According to DFT (LDA), AuBa$_2$O$_2$F (R-3m) has a CBM effective mass of 0.76 m0. According to HISS, MgIn2Se4 (P-42m) has a computed smallest direct gap of 2.397 eV. At the DFT-HSE06 level, Cu$_3$Ti (P6$_3$/mmc) (remark: doubtful: it includes the strain energy of another functional's geometry) shows a formation energy per atom of 0.07 eV per atom. At the DFT-PBEsol level, Cd4SSeTe2 (P3m1) shows an elastic constant C$_{44}$ of 12.31 GPa, a Poisson's ratio (Voigt–Reuss–Hill average) of 0.362, a polycrystalline P-wave velocity of 3.425 km s⁻¹, a polycrystalline transverse sound velocity of 1.595 km s⁻¹ and a θ$_D$ from elastic constants of 171.8 K. At the PET-OMat-S (machine-learned potential) level, Mn$_2$YSi$_2$ (I4/mmm) (lattice parameters set to ScMn$_2$Si$_2$ values) shows a minimum optical phonon frequency ω$_{min}$ at the Γ point (imaginary modes negative) of 191.1 cm⁻¹. At the DD-RSH-CAM level, Pb$_2$O$_3$ (lead sesquioxide) (P2$_1$/c) shows a computed smallest direct gap of 2.596 eV. According to DFT-HSE06, GaLi$_3$ (Fm-3m) (-3.6% (110) biaxial strain, out-of-plane dimension fixed) has a DOS within ~0.2 eV of E$_F$ of 0.323 states/eV per atom, a mean magnitude of the group velocity on the Fermi surface of 9.736 10⁵ m/s, an energy relative to the unstrained structure of 9.590 meV atom⁻¹ and a mean in-plane normal stress in the tension-positive convention of -3.072 GPa. According to WC, MoYGe (P4/nmm) has a DOS within ~0.2 eV of E$_F$ of 0.827 states/eV per atom, a spin polarisation of the electronic states near the Fermi level of -12.55 % and a largest single-site spin moment (m$_{max}$) of 0.041 Bohr magnetons. At the DFT-r2SCAN level, CoFeTiSi (F-43m) shows a minimum optical phonon frequency ω$_{min}$ at the Γ point (imaginary modes negative) of 256.1 cm⁻¹. According to Stillinger-Weber (force field), Cd2Zn3S2Se3 (R3m) (-2% biaxial strain in the (11-20) plane) has an energy relative to the unstrained structure of 7.695 meV atom⁻¹ and a mean in-plane normal stress in the tension-positive convention of -2.663 GPa. At the PET-OMat-S (machine-learned potential) level, ThNBr (thorium nitride bromide) (P4/nmm) (biaxial ε$_∥$ = -1.5%, (001) plane) (remark: without LO-TO splitting) shows a highest optical phonon frequency at Γ of 595 cm⁻¹. In experiments on SnSe2 (CdI2 type (C6), P-3m1), the smallest direct gap is 1.62 eV (direct transition, optical absorption). According to BEEF-vdW, 4H-tin diselenide has a computed smallest direct gap of 0.897 eV. At the DFT-PBEsol level, ordered Sr$_{0.5}$Ca$_{0.5}$Si$_2$ (I-4m2) shows a basal-plane ρ$_e$-ph at 300 K of 22.76 μΩ·cm, a phonon-limited resistivity along the c axis at 300 K of 43.92 μΩ·cm, an electron-phonon coupling strength λ of 0.378 and an electronic mean free path ℓ at 300 K of 8.764 nm. According to DFT (LDA), Al3As2Sb (P3m1) has a minimum optical phonon frequency ω$_{min}$ at the Γ point (imaginary modes negative) of 51.63 cm⁻¹. According to EAM (force field), AlCu$_2$Ni (P4/mmm) (remark: without LO-TO splitting) has a highest optical phonon frequency at Γ of 300 cm⁻¹. At the AM05 level, IrGe (Pnma) shows a DOS within ~0.4 eV of E$_F$ of 0.523 states/eV per atom. According to optB88-vdW, RbSiH$_2$ (C2) has a cell volume per atom of 23.3 A^3/atom. According to PET-MAD-S 1.6 (machine-learned potential), BaZrSe3 (Pm-3m) has a cell volume per atom of 29.0 A^3/atom. According to DFT-PBEsol, MgCdZnS3 (P1) (on the lattice of MgCdZnSe3) has an average nearest-neighbour interatomic distance of 2.486 Å and a mean distance d$_{avg}$ of the 4 nearest atoms from the S site of 2.549 Å. In experiments on unstrained InSb (cubic, F-43m), the band gap is 0.18 eV (300 K). According to DFT-HSE06, wurtzite indium antimonide (P6$_3$mc) (under uniaxial strain of -0.75% in the [0001] direction) has a computed smallest direct gap of 0.393 eV, an energy relative to the unstrained structure of 0.516 meV atom⁻¹ and a uniaxial tensile stress (negative in compression) of -0.623 GPa. At the DFT-HSE06 level, 1:2 ordered perovskite barium calcium tantalate shows a computed VBM–CBM gap of 4.82 eV. At the r2SCAN+rVV10 level, Nb$_2$Hf (P-62m) shows a DOS within ~0.2 eV of E$_F$ of 1.390 states/eV per atom. According to DFT (LDA), ordered In$_{0.2}$Al$_{0.8}$P (I-4m2) has a formation energy per atom of -0.52 eV per atom. At the DFT (LDA) level, Li2ZnIn2Se4S (Cm) (remark: doubtful: it includes the strain energy of another functional's geometry) shows a formation energy per atom of -0.83 eV per atom. According to PET-OMat-S (machine-learned potential), Al$_2$LaBaGe$_2$ (P-3m1) has a modulus of rigidity (Hill average) of 40.72 GPa, an E$_{Hill}$ of 97.75 GPa, an elastic constant C$_{11}$ of 118.5 GPa, an elastic constant C$_{12}$ of 29.96 GPa, an elastic constant C$_{13}$ of 31.04 GPa and an elastic constant C$_{33}$ of 77.20 GPa. In experiments on YMg2 (P63/mmc), the formation enthalpy is -42.61 kJ/mol (calorimetry). According to DFT (LDA), YMg$_2$ (P6/mmm) has a formation energy per atom of -0.08 eV per atom. According to vdW-DF2, ordered Hf$_{0.5}$Ti$_{0.5}$Se$_2$ (P2/m) has a cell volume per atom of 26.5 A^3/atom. At the DFT-r2SCAN level, AlNiGe (F-43m) (P = 4 GPa) shows a DOS within ~0.2 eV of E$_F$ of 0.322 states/eV per atom and a mean magnitude of the group velocity on the Fermi surface of 9.334 10⁵ m/s. At the MACE-MPA-0+D3(BJ) (machine-learned potential) level, In2GaAlAs3P (Cm) (+2% (001) biaxial strain) shows a minimum optical phonon frequency ω$_{min}$ at the Γ point (imaginary modes negative) of 54.69 cm⁻¹. At the DFT-PBEsol level, NbCoNiAl (F-43m) shows an elastic constant C$_{12}$ of 189.6 GPa, an elastic constant C$_{44}$ of 85.80 GPa, a largest single-site spin moment (m$_{max}$) of 0.510 Bohr magnetons, a Poisson's ratio (Voigt–Reuss–Hill average) of 0.389, a polycrystalline P-wave velocity of 5.918 km s⁻¹ and a polycrystalline transverse sound velocity of 2.522 km s⁻¹. According to DFT-r2SCAN, ordered BeS$_{0.5}$Se$_{0.5}$ (P-4m2) (under uniaxial strain of -0.8% in the [110] direction) has a computed VBM–CBM gap of 2.92 eV. At the DFT-r2SCAN level, Cu$_6$Pt$_3$Ni$_2$Co (C2/m) shows a formation energy per atom of -0.01 eV per atom.